Simulation summary

* NiPtCu8 (P4/m), +1.6% biaxial strain in the (001) plane: r2SCAN+rVV10+SOC volume 11.7 Å³ per atom
* Hf2PtS6 (P-3m1), -2% uniaxial strain along [11-20]: rVV10 volume 21.4 Å³ per atom
* CaTl2GeSe4 (I-42m): MACE-MPA-0 (machine-learned potential) volume 29.7 Å³ per atom
* TaNi5 (P-62m), uniaxial strain ε = -3% along [0001]: HSE06 volume 11.3 Å³ per atom
* Sr2CuZn (R3m): AM05 volume 30.9 Å³ per atom
* Y2In2Se (C2/m): GGA-PBEsol volume 24.8 Å³ per atom
* Pb2Zn2SSe3 (R3m): LDA volume 26.6 Å³ per atom
* NbPt (P4/nmm): MS-PBEl volume 16.3 Å³ per atom
* ZrGa2-type TiAl2: GGA-PBEsol volume 15.6 Å³ per atom [lab value: volume = 16.09 Å³/atom (diffraction)]
* HfZrGa (P63/mmc): r²SCAN volume 19.5 Å³ per atom
* Ca2Pd2Mg (Immm): HSE06 volume 23.1 Å³ per atom
* HfZnAl2 (Cmmm): PET-MAD-S 1.6 (machine-learned potential) volume 16.3 Å³ per atom
* MgTe (P4/nmm): rev-vdW-DF2 volume 31.2 Å³ per atom [lab value: MgTe (P63mc): volume = 32.42 Å³/atom (diffraction)]
* CuZnIn (F-43m): r²SCAN volume 18.0 Å³ per atom
* Hf3Te2 (I4/mmm): HSE06+D3(BJ) volume 22.8 Å³ per atom
* Ca2La2CuAgP4 (Cm): MACE-MPA-0 (machine-learned potential) volume 24.6 Å³ per atom